Simulation summary

Crystal  Symmetry  System  measured  Functional  Volume [Å³/atom]
AlSb (aluminum antimonide)  -  under 2 GPa pressure  AlSb (F-43m) at ambient pressure: volume 28.86 Å³/atom (diffraction)  PBE  29.0
RbN3  P4/mmm  at 4 GPa  -  PET-MAD-S 1.6+D3(BJ) (machine-learned potential)  16.7
fluorite-type AuIn<sub>2</sub>  -  under 4 GPa pressure  AuIn2 (Fm-3m) at ambient pressure: volume 22.91 Å³/atom (diffraction)  PET-OMat-S (machine-learned potential)  23.2
Ag<sub>2</sub>BrCl  P4/mmm, No. 123  -  -  PBEsol  21.6
CsCl-type cobalt aluminide  -  biaxially strained by -0.8% in the (001) plane  -  PBEsol  11.2
LaNi2B2C  I4/mmm  -  -  PBEsol  11.4
Zr<sub>3</sub>Hf  Pm-3m, No. 221  -  -  PET-OMAD-S (machine-learned potential)  22.0
bcc barium  -  under 1.5 GPa pressure  Ba (Im-3m) at ambient pressure: volume 62.50 Å³/atom (5 K, diffraction)  PET-OMAD-S (machine-learned potential)  50.0
C (carbon)  R-3m, No. 166  biaxially strained by -1.5% in the (0001) plane  unstrained C (Fd-3m): volume 5.67 Å³/atom (293 K, diffraction)  optB88-vdW  8.8
Pt  Fm-3m  -2.4% uniaxial strain along [110]  unstrained Pt (Fm-3m): volume 15.09 Å³/atom (diffraction)  r2SCAN  15.2
zinc-blende titanium carbide  F-43m, No. 216  -  TiC (Fm-3m): volume 10.13 Å³/atom (diffraction)  GFN1-xTB (tight binding)  12.0
AlB2-type zirconium diboride  -  -0.8% strain applied along the [11-20] axis  unstrained ZrB2 (P6/mmm): volume 10.18 Å³/atom (diffraction)  PET-MAD-S 1.6 (machine-learned potential)  10.2
Al<sub>2</sub>PAs  R3m, No. 160  -  -  PBEsol  21.7
Ge<sub>3</sub>Si  P-4m2, No. 115  +4.5% strain applied along the [001] axis  -  PBEsol  22.5
B2 YZn  -  biaxially strained by +1% in the (001) plane  unstrained YZn (Pm-3m): volume 22.90 Å³/atom (diffraction)  PBE  22.7
B<sub>4</sub>SbP<sub>3</sub>  P-43m, No. 215  -  -  PBE  13.2
ZnTe (zinc telluride)  -  biaxially strained by -0.5% in the (001) plane  unstrained ZnTe (F-43m): volume 28.22 Å³/atom (diffraction)  LAK  29.9
AuGa2  Fm-3m  -  volume 18.57 Å³/atom (diffraction)  revPBE  20.7
Au  Fm-3m  -2% biaxial strain in the (001) plane  unstrained Au (Fm-3m): volume 16.88 Å³/atom (293 K, diffraction)  PET-OMat-S (machine-learned potential)  17.9
ZnHgS<sub>2</sub>  P-4m2, No. 115  -  -  Stillinger-Weber (force field)  22.3
rock-salt YSe  Fm-3m  -  volume 23.76 Å³/atom (diffraction)  PET-MAD-S 1.6 (machine-learned potential)  23.9
LiF  Fm-3m  -  volume 8.17 Å³/atom (diffraction)  PBE+D3(BJ)  8.0
WVC<sub>2</sub>  P-6m2, No. 187  -  -  PBEsol  9.7
rock-salt zirconium nitride  Fm-3m, No. 225  biaxially strained by +2.4% in the (001) plane  unstrained ZrN (Fm-3m): volume 11.99 Å³/atom (diffraction)  r2SCAN  12.5